First-principles data

- Mo2O3 in R-3c, no. 167: r²SCAN+U+rVV10 average volume per atom 11.9 Å³ per atom
- dittmarite-type KMgPO4·H2O: r²SCAN+rVV10 computed smallest direct gap 5.90 eV
- CsSnI3 in Pnma, no. 62: a learned potential, on a structure that the potential relaxed and DFT didn't V_MLIP (MLIP-relaxed geometry, not DFT-relaxed) 44.47 Å³ per atom, MLFF formation energy E_form of the MLFF-optimised structure without DFT re-optimisation -1.001 eV/atom, machine-learned force field energy above the hull of competing phases (MLFF-optimised geometry, not optimised by DFT) 69 meV atom⁻¹; vs measured: volume 43.59 Å³/atom (300 K, diffraction)
- Ca2FeF6 in P-3m1, no. 164: r2SCAN E_f -3.57 eV/atom
- K2S3 in Cmc21, no. 36: HSE06 computed band gap 2.36 eV
- Ag2Sr3O4Br2 in I4/mmm, no. 139: rev-vdW-DF2 average volume per atom 18.4 Å³ per atom
- Gd2Ni2Al in Immm, no. 71: r2SCAN (remark: the magnetic order is undecided) maximum magnetic moment on an individual atom 7.19 μB, abs((N_↑ − N_↓)/(N_↑ + N_↓)) at E_F 17 %
- MgIn2S4 in P3m1, no. 156: HSE06 with spin-orbit coupling offset of the lowest direct bandgap above the fundamental bandgap (HSE06 hybrid functional with spin–orbit interaction) 0.14 eV, HSE06 band gap reduction due to spin-orbit coupling 0.00 eV